Calculated properties

With rVV10, we obtain for chalcopyrite ZnSiAs2 [I-42d] a calculated max. energy gap near E_F of 1.053 eV and a calculated energy of the lowest unoccupied state relative to the highest occupied state of 1.053 eV. Experiment gives it a band gap of 1.74 eV (experimental pseudodirect gap quoted from Landolt-Börnstein).
Calculations on a sheet of CoCrS2Br2 [P21/m] (2 layers) with vdW-DF (remark: doubtful: the gap is so narrow that the bands may be crossed or inverted) yield a calculated band-gap energy of 0.05 eV.
Calculations on neutral interstitial O (Oᵢ) in Ta₂Nb [I4/mmm, no. 139] (27-atom cell) with HSE06 yield a mean density of states in a window of roughly ±0.4 eV centred on E_F of 0.930 states/eV per atom.
Calculations on the neutral Mo vacancy (V_Mo) (site 3 of 3) in ordered W₀.₅Mo₁.₅N [P4̄m2, no. 115] (24-atom cell) with rVV10 yield a mean density of states in a window of roughly ±0.4 eV centred on E_F of 0.561 states/eV per atom.
With EV93, we obtain for Pt substituting for Rh (Pt_Rh) in RhNiCu₂ [I4̄m2, no. 119] (1 in 8) a mean density of states in a window of roughly ±0.4 eV centred on E_F of 1.024 states/eV per atom, a spin polarization near the Fermi level of -36.94 %, a total magnetization of the cell of 8.899 μB and a largest single-site spin moment (m_max) of 0.624 μB.
With SCAN+rVV10, we obtain for Cu substituting for Sn (Cu_Sn) in NaCl-type stannous selenide (1 in 16) (remark: doubtful: it includes the strain energy of another functional's geometry) a ΔE_sub of 0.28 eV.
Calculations on a (112̄0) slab of YAlCO [R3̄m, no. 166] (5.2 Å film) with PBEsol yield a calculated band-gap energy of 0.35 eV.
With PBEsol, we obtain for a (101̄0) slab of Y₃RhAl₃Sn₂ [P6̄2m, no. 189] (6.2 Å film) a calculated band-gap energy of 0.00 eV.